NaBO₂ [P2₁/c] / r2SCAN / shear modulus: 29 GPa / Young's modulus: 73 GPa
CsPbBiBr₆ [P2₁/m] / HSE06 / calculated band gap: 3.39 eV
NbTc₂Al [Fm3̄m] / r2SCAN / volume: 15.0 Å³/atom
CsAg₂VS₄ [I4̄2m] / PBE / magnetic moment: 0.00 μB/atom
Ba9Cr8Si4O30 [R32] / r²SCAN+U / formation energy: -2.79 eV/atom
Ti₂VB₄C [P3m1] / r2SCAN / magnetic moment: 0.00 μB/atom
TlBiTe₂ [R3̄m] / r2SCAN / volume: 35.7 Å³/atom
CsCrTe₂ [R3̄m] / PBE / formation energy: -0.52 eV/atom
La(CN2)I [P21/m], compare: mixture / LDA against the same mixture / energy in LDA above the mixture of its competing phases: 2 meV per atom
KTiS₂ [R3̄m] / r²SCAN+rVV10 (remark: the magnetic order is undecided) / largest atomic moment: 0.77 μB / magnetisation: 0.00 T / size of the spin polarisation at Fermi level: 0.0 % / lead of parallel spins over the best other order: -1 meV per magnetic atom
ZrW₂O₆ [P4₂/mnm] / r2SCAN / magnetic moment: 0.00 μB/atom
V₂ReRh₉ [R3m] / r2SCAN / volume: 13.6 Å³/atom
Ho₄MgS₇ [Cm] / HSE06 (remark: 4f moments left out) / magnetic moment: 0.00 μB/atom
Mg2NiMn3O8 [C2/m] / r2SCAN / lead of parallel spins over the best other order: -14 meV per magnetic atom
KYbMn2O6 [Cmmm] / r2SCAN / density: 6.64 g/cm³ / energy above competing phases: 91 meV/atom / cohesive energy: 4.97 eV/atom
RbH₂SBr [Pmma] / HSE06 / calculated band gap: 5.33 eV
Cs₂AgCl₄ [I4/mmm] / r²SCAN+rVV10 / volume: 31.4 Å³/atom
tetragonal LiBO₂ / r2SCAN / volume: 7.1 Å³/atom [lab value: LiBO2 (P21/c): volume = 9.26 Å³/atom (diffraction)]
CuNbS₂ [P6̄m2] / r2SCAN / volume: 18.0 Å³/atom
RbInO₂ [R3̄m] / r²SCANh / calculated least direct gap: 3.78 eV / density: 6.28 g/cm³ / energy above competing phases: -52 meV/atom
Zr₂Mn₃Co₃Ir₂ [R3̄m] / r2SCAN / magnetic moment: 1.46 μB/atom
NiCo₂O₂F₄ [P4₂/mnm] / r²SCAN+U / calculated band gap: 1.09 eV
CsPrMo₂O₈ [Pccm] / HSE06 / formation energy: -2.44 eV/atom
Ba2Mg(BO3)2 [R-3m] / r2SCAN / formation energy: -3.02 eV/atom